- Zr2CN (R-3m), +1% biaxial strain in the (0001) plane, other dimensions held: LAK calculated bandgap energy 0.00 eV
- Al2SeS (R3m): SevenNet-l3i5+D3(BJ) (machine-learned potential) Hill shear modulus 11.15 GPa, VRH-averaged elastic modulus E 28.72 GPa, elastic constant C11 96.23 GPa, elastic constant C12 33.11 GPa, elastic constant C13 1.67 GPa, elastic constant C33 16.66 GPa
- VS2, nanosheet, +3% uniaxial strain in its plane, at right angles to a shortest lattice vector, other dimensions held: r2SCAN (remark: doubtful) E_strained − E_unstrained 7.754 meV atom⁻¹
- alpha-InI3O9: PBE mean atomic volume 17.1 Å³/atom; vs observed: volume = 15.97 Å³/atom (293 K, diffraction)
- ScAu2 (P6/mmm), at 3 GPa: SevenNet-0 (machine-learned potential) mean atomic volume 18.9 Å³/atom
- TaVSe5 (I4mm): PBE enthalpy of formation -0.23 eV atom⁻¹
- Sn5CdO6 (Cm): PBEsol density 6.645 g/cm³, average nearest-neighbour interatomic distance 2.158 Å, lattice parameter a 15.38 Å, length of lattice vector b 3.830 Å, c 6.859 Å, ∠(a, c) of the conventional cell 97.24 degrees
- Ag (Fm-3m): AM05 bulk modulus B0 114 GPa; vs observed: bulk modulus = 103 GPa (isotropic)
- BaSrTi2O6 (Amm2), +3% biaxial strain in the (001) plane: PET-MAD-S 1.6 (machine-learned potential) E_strained − E_unstrained 19.83 meV atom⁻¹, average in-plane stress (tensile positive) 8.274 GPa
- rock-salt BaO: GW (G₀W₀@PBE) calculated bandgap energy 3.18 eV; vs observed: band gap = 4.0 eV (rocksalt)
- trigonal Te: LDA mean atomic volume 31.0 Å³/atom; vs observed: volume = 33.94 Å³/atom (diffraction)
- SnC (P3m1): revPBE CBM effective mass 0.08 mₑ
- Al4SbAs3 (P-43m): PBE density 3.755 g/cm³, average nearest-neighbour interatomic distance 2.523 Å, lattice parameter a 5.858 Å, ⟨dNN⟩ (Al site, 4-fold coordination) 2.538 Å
- Al2PAs (Cm), -1.6% biaxial strain in the (001) plane: PBE mean atomic volume 21.7 Å³/atom
- hcp Ni, +1.6% uniaxial strain along [1-100], other dimensions held: PBEsol softest optical mode frequency at q = 0 (negative if unstable) 140.2 cm⁻¹
- h-ScN (P63/mmc): GW (G₀W₀@LDA) calculated direct gap Eg,dir 2.312 eV; vs observed: ScN (rock-salt, Fm-3m): smallest direct gap = 2.1 eV